First-principles data

DFT-HSE06 run on La4PAsBiSb in P2/m (remark: without LO-TO splitting) finished: highest phonon wavenumber at q = 0 (without LO–TO splitting) = 207 cm⁻¹
DFT-r2SCAN run on AsCl6K2Tl in R3, #146, ε_biax = +0.8% in the (11-20) plane (remark: without LO-TO splitting) finished: highest phonon wavenumber at q = 0 (without LO–TO splitting) = 256 cm⁻¹
DFT-PBEsol run on Ge4TaV in C2/m, #12, at a pressure of 20 GPa (remark: without LO-TO splitting) finished: highest phonon wavenumber at q = 0 (without LO–TO splitting) = 306 cm⁻¹
DFT-r2SCAN run on InSb-IV in Cmcm (remark: without LO-TO splitting) finished: highest phonon wavenumber at q = 0 (without LO–TO splitting) = 159 cm⁻¹; vs lab value: InSb (F-43m): highest zone-centre phonon = 184.8 cm⁻¹
DFT-r2SCAN run on Cu2MgSeSiTe3 in Cm, #8 (remark: without LO-TO splitting) finished: highest phonon wavenumber at q = 0 (without LO–TO splitting) = 368 cm⁻¹
DFT-HSE06 run on FeSi-type RuSi in P213, +3% uniaxial strain along [001] (remark: without LO-TO splitting) finished: highest phonon wavenumber at q = 0 (without LO–TO splitting) = 457 cm⁻¹
HSE06+D3(BJ) run on Cl3INV in P-1, #2 (remark: without LO-TO splitting) finished: highest phonon wavenumber at q = 0 (without LO–TO splitting) = 1123 cm⁻¹
DFT-PBEsol run on As2Nb3SiZr3 in P-62m, #189 (remark: without LO-TO splitting) finished: highest phonon wavenumber at q = 0 (without LO–TO splitting) = 433 cm⁻¹